According to HSE06@PBE, AlH8N4Rb [P4/n] has a computed band gap of 4.74 eV. At the r2SCAN level, Ge2SeTe [Cm] (+1% biaxial strain in the (010) plane) shows a computed band gap of 0.59 eV. At the BLYP level, BaLaO6Sn2 [R32] shows a computed band gap of 0.00 eV. According to GW (G₀W₀@PBE), zinc-blende GaN has a computed band gap of 2.43 eV. In experiments on GaN (F-43m), the band gap is 3.3 eV (zincblende, 0 K, direct). According to PBEsol, Ge2N4Si [Cc] (-2% uniaxial strain along [010]) has a computed band gap of 2.60 eV. At the PBE level, Pb4S2SeTe [R3m] (-3% biaxial strain in the (0001) plane) (remark: doubtful: the gap is so narrow that the bands may be crossed or inverted) shows a computed band gap of 0.09 eV. According to rev-vdW-DF2, orthorhombic perovskite O3SrZr [Pnma] (+1.5% uniaxial strain along [010], other dimensions held) has a computed band gap of 3.63 eV. According to PBE+D3, H-LaBO3 [P21/m] (-2% uniaxial strain along [001]) has a computed band gap of 4.25 eV. At the r2SCAN level, HfN4Nb2Ti [P2/m] (+1.5% biaxial strain in the (001) plane) shows a computed band gap of 0.00 eV. According to PBEsol, O6PbSrTi2 [Fm-3m] (+2% biaxial strain in the (001) plane) has a computed band gap of 1.81 eV. As measured, Pb0.5Sr0.5TiO3 (alloy) has an optical gap of 3.55 eV (film). At the HSE06@PBE level, Mo3S8W [P-6m2] (+1.5% uniaxial strain along [11-20]) shows a computed band gap of 1.24 eV. According to HSE06@PBE, SSeW [P-6m2] (P-6m2 order with 30% unlike pairs) has a computed band gap of 1.30 eV. In experiments on SSeW (P3m1), the optical gap is 1.9 eV (film, 1 layer, 0 K, photoluminescence). At the optB88-vdW level, MoSSe7W3 [P3m1] (+2% biaxial strain in the (0001) plane) shows a computed band gap of 0.53 eV. According to GW (G₀W₀@PBE), anti-La2O3-type Mg3Sb2 (+1.6% uniaxial strain along [0001]) (remark: doubtful: the k-points may have missed a band edge, or a crossing of bands) has a computed band gap of 0.60 eV. Experimentally, unstrained Mg3Sb2 (α, P-3m1) has a band gap of 0.82 eV (298 K). According to HSEsol, C3GeSi2 [P63mc] (-2.4% biaxial strain in the (11-20) plane) has a computed band gap of 2.42 eV. According to PBEsol, a 2D form of MoSe6W has a computed band gap of 0.00 eV.